Computed values

crystal & space group & case & experiment & functional & atomic volume [Å³ per atom] \\
\hline
β-CuCNS & R3m & - & CuCNS (Pbca): volume 16.53 Å³/atom (diffraction) & HSE03 & 18.0 \\
orthorhombic VCrB$_{2}$ & Amm2 & - & - & GAM & 8.3 \\
trigonal NbSn$_{3}$S$_{8}$ & P-3m1 & - & - & r2SCAN+D3(BJ) & 22.6 \\
rhombohedral CaZrN$_{2}$ & R-3m & - & - & GGA-PBEsol & 13.0 \\
orthorhombic ordered Sn$_{0.125}$Si$_{0.875}$ & Amm2 & - & - & GFN1-xTB (tight binding) & 23.0 \\
orthorhombic Sc$_{2}$AlN$_{3}$ & Immm & at 5 GPa & - & GGA-PBEsol & 10.1 \\
CdBe3SeTe3 & R3m & at 2 GPa & - & HSE & 23.1 \\
tetragonal ordered Hf$_{1.5}$Ti$_{0.5}$Rh & P4mm & - & - & PET-OMat-S (machine-learned potential) & 18.0 \\
cubic CaCd$_{3}$O$_{4}$ & Pm-3m & - & - & r²SCAN & 13.2 \\
monoclinic Si$_{2}$GeC & Cm & - & - & LAK & 13.7 \\
LiTaF6 & Fm-3m & - & - & GGA-PBEsol & 15.1 \\
monoclinic Ca$_{2}$Sn$_{3}$PbTe$_{6}$ & C2 & - & - & DFT-LDA & 31.0 \\